| Formula | Symmetry | Case | Theory | Remark | Result | experiment |
|---|---|---|---|---|---|---|
| rhombohedral PbSnCTe | #160 | - | rVV10 | - | formation energy 0.75 eV/atom | - |
| B2 NiBe | - | - | r2SCAN meta-GGA | - | transverse speed of sound in a polycrystal 4.022 km/s; elastic Debye temperature 648.6 K | - |
| anatase-type ZrO2 | #141 | - | DFT (PBEsol) | doubtful | hole mass (harmonic mean over directions) 1.179 m_e | - |
| trigonal Sc3C2I | #164 | - | DFT (PBEsol) | - | bulk modulus 102 GPa | - |
| AgGaSSe | - | sheet | PET-OMat-S (machine-learned potential) | without LO-TO splitting | highest zone-center phonon 301 cm-1 | - |
| elpasolite Cs2LiYCl6 | - | - | DFT (PBEsol) | - | lattice constant a 10.36 Å; density 3.435 g/cm³; mean distance to the nearest neighbour 2.792 Å | a = 10.479 Å (elpasolite (cubic K2NaAlF6 type), powder X-ray diffraction), density = 3.31 g/cm³ |
| HfNb4C2N3 | R3m | - | PET-OMat-S (machine-learned potential) | without LO-TO splitting | highest zone-center phonon 652 cm-1 | - |
| hexagonal Ga2SeS | #186 | +2% axial strain in the [1-100] direction | DFT-LDA | - | calculated smallest direct gap 0.802 eV | - |
| tetragonal MnFeCo3Ni3 | #99 | +1.5% axial strain in the [001] direction | DFT (PBEsol) | - | lattice constant a 3.463 Å; lattice constant c 7.060 Å; density 9.095 g/cm³; mean distance to the nearest neighbour 2.444 Å; shortest distance from Mn to its first shell of neighbours 2.449 Å; longest distance from Mn to its first shell of neighbours 2.490 Å | - |
| trigonal Hg3Zn3S5Se | #156 | - | Stillinger-Weber (force field) | - | shear modulus (Hill average) 28.17 GPa; Young's modulus (Hill average) 75.75 GPa; elastic constant C11 121.3 GPa; elastic constant C12 61.64 GPa; elastic constant C13 59.27 GPa; elastic constant C33 127.8 GPa | - |
| trigonal TiMoSe2 | #164 | - | PET-OMat-S (machine-learned potential) | - | formation energy -0.51 eV/atom | - |
| rock-salt ScN | - | (001)-plane biaxial strain: +3%, cell clamped out of plane | PET-OMat-S (machine-learned potential) | - | lowest optical phonon at the zone centre (negative if imaginary) 173.4 cm⁻¹ | - |
| orthorhombic RuRhCo6 | #25 | - | DFT (PBEsol) | - | magnetic moment 1.10 μB/atom | - |
| cubic BaAl2 | #227 | - | r2SCAN meta-GGA | - | bulk modulus 44 GPa | - |
| AlGa5P6 | Cm | +1% biaxial strain in the (100) plane | HSE06@PBE | - | calculated band gap 2.15 eV | - |
| trigonal GaAlSb2 | #156 | +1% axial strain in the [1-100] direction | DFT-LDA | - | energy relative to the unstrained cell 0.718 meV/atom; uniaxial stress, positive in tension 0.846 GPa | - |
| YInN2 | P4/mmm | +1% uniaxial strain along [110] | PW91 | doubtful | density of states within about 0.2 eV of the Fermi level 0.034 states/eV per atom | - |
| monoclinic HfZr5N6 | #12 | biaxially strained by -1% in the (100) plane | DFT (PBE) | - | calculated band gap 0.00 eV | - |
| trigonal MgZnSe2 | #156 | - | DFT (PBEsol) | - | electron effective mass 0.13 m_e | - |
| orthorhombic NiSnP2O8 | #26 | - | PBE+U | - | magnetic moment 0.17 μB/atom | - |
| L12 Fe3Ga | - | biaxially strained by -0.75% in the (001) plane | DFT (PBEsol) | - | calculated band gap 0.00 eV | - |
| Mg10GaBi | C2 | - | SCAN | doubtful: the k-mesh, or the interpolation on it, may be too coarse | density of states within about 0.4 eV of the Fermi level 0.406 states/eV per atom | - |
| CaCdCl4 | - | two-dimensional crystal, in-plane uniaxial ε = -1.5%, ⊥ shortest lattice translation | PET-OMat-S (machine-learned potential) | - | energy relative to the unstrained cell 0.707 meV/atom; uniaxial stress, positive in tension -0.326 N/m | - |
| trigonal ScGe2SbS5 | #156 | - | rev-vdW-DF2 | doubtful | electron effective mass 0.78 m_e | - |
| orthorhombic PrFe2Co2Ge2 | #58 | - | DFT (PBE) | 4f levels left out | calculated gap between filled and empty bands at the mesh's k-points, which can be wider than the band gap (0 if under 0.1 eV) 0.00 eV | - |
| orthorhombic SiGe | #38 | biaxially strained by +2.4% in the (100) plane | DFT (PBE) | - | mean in-plane stress, positive in tension 3.877 GPa | - |
| hexagonal TiWGe | #189 | biaxially strained by -1% in the (11-20) plane | optB88-vdW | - | density of states within about 0.2 eV of the Fermi level 0.853 states/eV per atom | - |
| β-pyrochlore CsOs2O6 | - | biaxially strained by +3% in the (001) plane | revTPSS | - | density of states within about 0.4 eV of the Fermi level 0.655 states/eV per atom | - |
| α-B6O | - | - | r2SCAN meta-GGA | - | volume 7.3 Å³/atom | volume = 7.37 Å³/atom (diffraction) |
| tetragonal NiGa2Se4 | #121 | biaxially strained by +0.5% in the (001) plane | DFT (PBE) | - | density of states within about 0.2 eV of the Fermi level 0.604 states/eV per atom; spin polarisation near the Fermi level -69.30 %; largest spin moment on one atom 1.084 μB; energy relative to the unstrained cell 0.197 meV/atom; mean in-plane stress, positive in tension 0.284 GPa | - |
| trigonal Al8P2As3Sb3 | #156 | -1.2% axial strain in the [0001] direction | DFT (PBE) | - | energy relative to the unstrained cell 1.397 meV/atom; uniaxial stress, positive in tension -1.448 GPa | - |
| orthorhombic ScSbO4 | #65 | - | DFT (PBE) | without LO-TO splitting | highest zone-center phonon 731 cm-1 | - |